Simulation summary

Task: estimate the DFT-PBEsol result for Sc3Ru in I-42m.
Answer: ω_p,min over all directions 1.34 eV, maximum directional plasma frequency ω_p,max 1.63 eV, RMS Fermi velocity v_F,rms 1.07 10⁵ m/s, ρλ 28.6 10⁻¹⁶ Ω m², product of bulk resistivity and mean free path along the most favourable axis 22.4 10⁻¹⁶ Ω m² and resistivity scaling figure of merit ρ_0 × λ (worst axis) 33.2 10⁻¹⁶ Ω m²

Q: What does DFT-r2SCAN give for RbTlWO4 in C2/c?
A: The heat of formation is -2.1 eV per atom.

Q: What does DFT-r2SCAN give for r-BN?
A: The high-frequency dielectric constant ε_∞ (r2SCAN) is 3.72.
As measured, BN (F-43m) has an electronic permittivity of 4.5.

Q: What does r2SCAN+rVV10 give for ordered Na0.25Li0.75I in P3m1?
A: The lowest Γ-point optical vibrational wavenumber is 19 cm⁻¹ and the maximum zone-center phonon frequency with LO-TO splitting is 358 cm⁻¹.

Q: What does r2SCAN+rVV10 give for Ba2HgO3 in P-6m2 (remark: without LO-TO splitting)?
A: The top zone-centre optical mode is 664 cm⁻¹.

Q: What does DFT-PBEsol give for Ba3PdN in Cmcm?
A: The ω_p,min over all directions is 1.62 eV, the maximum directional plasma frequency ω_p,max is 2.60 eV, the RMS Fermi velocity v_F,rms is 2.44 10⁵ m/s, the ρλ is 30.6 10⁻¹⁶ Ω m², the product of bulk resistivity and mean free path along the most favourable axis is 20.4 10⁻¹⁶ Ω m² and the resistivity scaling figure of merit ρ_0 × λ (worst axis) is 42.7 10⁻¹⁶ Ω m².

Task: estimate the DFT-r2SCAN result for Sr4N2HCl in R-3m.
Answer: high-frequency dielectric constant ε_∞ (r2SCAN) 4.67

Task: estimate the r2SCAN+rVV10 result for Cs2CdTe2 in Pbam.
Answer: heat of formation -0.9 eV per atom

Q: What does phonons alone in r2SCAN, at 300 K give for LiMgPdSn in F-43m?
A: The electron mean free path λ at 300 K (r2SCAN) is 15.2 nm.

Q: What does r2SCAN+rVV10 give for AgAl2SbTe2 in I-4m2?
A: The heat of formation is -0.3 eV per atom.

Q: What does PBEsol, at 300 K with vibrations give for Ce3TiBi5 in P63/mcm?
A: The PBEsol volume at 300 K including vibrational effects is 27.53 Å3/atom.

Q: What does DFT-r2SCAN give for HfNb3GaC3 in P3m1?
A: The ω_p,min over all directions is 0.63 eV, the maximum directional plasma frequency ω_p,max is 1.04 eV, the RMS Fermi velocity v_F,rms is 2.74 10⁵ m/s, the ρλ is 167.1 10⁻¹⁶ Ω m², the product of bulk resistivity and mean free path along the most favourable axis is 135.7 10⁻¹⁶ Ω m² and the resistivity scaling figure of merit ρ_0 × λ (worst axis) is 311.4 10⁻¹⁶ Ω m².

Q: What does G0W0@r2SCAN (with r2SCAN's spin-orbit coupling added) give for RbTl3(TeO3)2 in P21?
A: The smallest direct bandgap in single-shot GW (G₀W₀) with spin–orbit effects is 3.78 eV and the calculated G₀W₀+SOC gap difference E_g(direct) − E_g(fundamental) is 0.26 eV.

Q: What does DFT-r2SCAN give for HfMoP in P-62m?
A: The net magnetization is 0.0 μB/atom.

Task: estimate the r2SCAN+rVV10 with independent particles and HSE06's gap, at 589 nm result for NaCaTaSe2S2 in Pnma.
Answer: optical birefringence at λ = 589 nm (provided ħω is below the direct bandgap) 0.017 and refractive index n at 589 nm (below the direct band gap) 2.39

Q: What does DFT-r2SCAN give for KSCN in Pmn21?
A: The ε_∞ is 2.39, the lowest Γ-point optical vibrational wavenumber is 26 cm⁻¹, the maximum zone-center phonon frequency with LO-TO splitting is 2112 cm⁻¹ and the mean polar phonon frequency is 107 cm⁻¹.

Q: What does r2SCAN+rVV10 give for TeO2 in P21/c?
A: The cell volume per atom is 15 Å3/atom.
As measured, TeO2 (P41212) has a volume of 14.70 Å³/atom (diffraction).

Q: What does r2SCAN+rVV10 give for CuGa3P2S2 in P-4m2?
A: The lowest Γ-point optical vibrational wavenumber is 74 cm⁻¹ and the maximum zone-center phonon frequency with LO-TO splitting is 403 cm⁻¹.

Q: What does r2SCAN+rVV10 give for AgTaNbS4 in P3m1?
A: The crystallographic density D_x is 6.46 g/cm³, the energy above the convex hull of competing phases is 18 meV per atom, the E_coh is 5.42 eV per atom and the density of states at the Fermi level is 0.36 per eV per atom.

Task: estimate the r2SCAN+rVV10 result for RbAuC4 in P6/mmm.
Answer: cell volume per atom 18 Å3/atom

Q: What does DFT-r2SCAN give for Ba3Sc2As2O5 in C2/m?
A: The cell volume per atom is 19 Å3/atom.

Q: What does DFT-HSE06 give for half-Heusler ZrRhSb?
A: The calculated bandgap energy is 1.5 eV.

Q: What does DFT-r2SCAN give for Ni3BeB4 in Pmm2?
A: The crystallographic density D_x is 6.07 g/cm³, the energy above the convex hull of competing phases is 130 meV per atom, the E_coh is 5.43 eV per atom and the density of states at the Fermi level is 0.27 per eV per atom.

Task: estimate the r2SCAN with independent particles and HSE06's gap, where absorption reaches 1 per μm result for Hg3SnF6 in P21/c (remark: by direct transitions alone, 0.10 eV above the indirect gap).
Answer: optical absorption edge taken at α = 1 μm⁻¹ 3.51 eV

Q: What does DD-r2SCANH with spin-orbit coupling give for K3Ta3V2O14 in P31m?
A: The calculated bandgap energy is 4.7 eV.

Q: What does r2SCAN+D4 with independent particles and r2SCAN+D4's gap, where absorption reaches 1 per μm give for WS2 in R-3m (remark: by direct transitions alone, 0.60 eV above the indirect gap)?
A: The optical absorption edge taken at α = 1 μm⁻¹ is 1.93 eV.

Task: estimate the DFT-r2SCAN result for LaNi4Al in P-6m2.
Answer: net magnetization 0.0 μB/atom

Q: What does DFT-r2SCAN give for Zr3AlC2 MAX phase in P63/mmc?
A: The hyperbolic bandwidth is 0.00 eV, the chroma C* is 1, the CIE L* is 73, the redness (a*) is -1, the b* color value (+ yellow, − blue) is 0.00 and the lowest plasma energy ħω_p over all polarisations is 1.73 eV.

Task: estimate the r2SCAN+rVV10 result for K2Cu3S3 in P63/mcm.
Answer: cell volume per atom 23 Å3/atom

Q: What does r2SCAN+rVV10 give for Ba5SrC12O12N12 in R3?
A: The cell volume per atom is 14 Å3/atom.

Task: estimate the DFT-r2SCAN result for NaPd3Sn2 in P6mm.
Answer: net magnetization 0.0 μB/atom

Q: What does DFT-PBEsol give for CaSiH in R-3m?
A: The electron-phonon resistivity at 300 K is 45 uOhm cm.